Task: estimate the r2SCAN+U result for K2V3O8 (space group P4bm).
Answer: formation energy -2.46 eV/atom

Task: estimate the DFT (r2SCAN) result for Lu3AuO (space group Pm-3m, No. 221).
Answer: formation energy -1.57 eV/atom

Q: What does hybrid DFT (HSE06) give for KAuO2 (space group Cmcm, No. 63)?
A: The calculated least direct gap is 3.53 eV.

Q: What does r2SCAN+rVV10 give for Na3GdCl6 (space group R-3)?
A: The density is 2.78 g/cm³, the energy above competing phases is 24 meV/atom and the cohesive energy is 3.90 eV/atom.

Task: estimate the hybrid DFT (HSE06) result for RbPb (space group C2/c).
Answer: calculated band gap 0.65 eV

Q: What does r2SCAN+rVV10 give for Ag3TeBr (space group R32, No. 155)?
A: The net magnetic moment is 0.00 μB/atom.

Q: What does r2SCAN+U+rVV10 give for Tl2CoVCl6 (space group Pc, No. 7)?
A: The largest atomic moment is 2.65 μB, the magnetisation is 0.00 T and the lead of parallel spins over the best other order is -69 meV per magnetic atom.

Q: What does DFT (PBE) give for TlBe2I5 (space group P31m, No. 157)?
A: The volume is 40.6 Å³/atom.

Q: What does r2SCAN+rVV10 give for Ba2TaRhSe6 (space group P-3m1, No. 164)?
A: The formation energy is -1.41 eV/atom.

Q: What does hybrid DFT (HSE06) give for KTaB2O6 (space group Pmn21, No. 31)?
A: The calculated band gap is 5.27 eV.

Task: estimate the hybrid DFT (HSE06) result for Be2MnO3 (space group Cc).
Answer: calculated least direct gap 4.82 eV

Task: estimate the DFT (r2SCAN) result for 2H-YCuO2 (space group P63/mmc, No. 194).
Answer: mass that the first step gives off as O2 4.3 %

Q: What does hybrid DFT (HSE06) give for Cu2HfN2 (space group P-3m1, No. 164)?
A: The calculated band gap is 0.47 eV.

Q: What does r2SCAN+rVV10 give for NaNi3O6 (space group C2/m, No. 12)?
A: The calculated least direct gap is 0.67 eV.

Q: What does r2SCAN+rVV10 give for Y7Rh5Te8 (space group Amm2, No. 38)?
A: The density is 6.83 g/cm³, the energy above competing phases is 19 meV/atom and the cohesive energy is 5.31 eV/atom.

Q: What does r2SCAN+rVV10 give for CaCl2 (space group P-3m1)?
A: The density is 2.23 g/cm³ and the cohesive energy is 4.39 eV/atom.
In the lab, CaCl2 (Pnnm) shows a cohesive energy of 4.23 eV per atom. In the lab, CaCl2 (hydrophilite, Pnnm) shows a density of 2.15 g/cm³.

Task: estimate the r2SCAN+U+rVV10 result for Cs3Mn2F9 (space group C2, No. 5).
Answer: calculated least direct gap 1.72 eV

Task: estimate the DFT (r2SCAN) result for Mn5Si3-type Zr5Si3.
Answer: lowest plasma frequency of any direction 2.42 eV, highest plasma frequency of any direction 3.38 eV, plasma frequency along a 2.42 eV, plasma frequency along b 2.42 eV, plasma frequency along c 3.38 eV and root-mean-square Fermi velocity 3.98 10⁵ m/s

Q: What does DFT (PBE) give for La2CoGe3 (space group P6/mmm)?
A: The bulk modulus is 79 GPa.

Task: estimate the G₀W₀@r2SCAN (with r2SCAN's spin-orbit coupling added) result for vacancy-ordered double perovskite Cs2TeCl6.
Answer: calculated least direct gap by G0W0 with spin-orbit coupling 4.53 eV and calculated excess of the least direct gap over the band gap by G0W0 with spin-orbit coupling 0.24 eV

Q: What does GW (G₀W₀@r2SCAN) give for wurtzite InP (start: r²SCAN)?
A: The calculated band gap is 1.46 eV.
In the lab, InP (P63mc) shows a band gap of 1.42 eV (nanostructure, 300 K, photoluminescence).

Q: What does hybrid DFT (HSE06) give for NaCu2NbS4 (space group Ama2, No. 40)?
A: The calculated least direct gap is 2.62 eV.

Task: estimate the DFT (r2SCAN) result for SrSmAlO4 (space group I4mm, No. 107).
Answer: formation energy -3.45 eV/atom

Task: estimate the G₀W₀@r2SCAN result for Cs2AgVS4 (space group Fddd, No. 70) (start: r²SCAN).
Answer: least direct gap by G0W0 from r2SCAN 3.11 eV and excess of the least direct gap over the band gap by G0W0 from r2SCAN 0.16 eV

Task: estimate the DFT (PBE) result for antiperovskite Fe3PdN.
Answer: volume 11.4 Å³/atom

Task: estimate the r2SCAN+rVV10 result for BaSnS3 (space group Pnma).
Answer: formation energy -1.37 eV/atom

Task: estimate the r2SCAN+rVV10 result for NiS (space group Fm-3m).
Answer: volume 13.9 Å³/atom
As measured, NiS (R3m) has a volume of 14.02 Å³/atom (diffraction).

Q: What does DFT (r2SCAN) give for MgCo6P4 (space group P-6m2, No. 187) (remark: the magnetic order is undecided)?
A: The largest atomic moment is 0.49 μB, the magnetisation is 0.19 T, the size of the spin polarisation at Fermi level is 27 % and the lead of parallel spins over the best other order is 3 meV per magnetic atom.

Task: estimate the DFT (r2SCAN) result for Cs2MgI2Cl4 (space group P4/mmm).
Answer: net magnetic moment 0.00 μB/atom

Q: What does HSE06 under pressure (with r2SCAN's cells and pressures) give for Ca4LaSbTe4 (space group I4/m, No. 87)?
A: The least direct HSE06 gap's slope with the logarithm of the volume is 2.56 eV.

Q: What does hybrid DFT (HSE06) give for Ca6La2O9 (space group P-31m, No. 162)?
A: The calculated band gap is 5.15 eV.

Q: What does DFT (r2SCAN) give for Mg2I2O9 (space group P1, No. 1)?
A: The net magnetic moment is 0.00 μB/atom.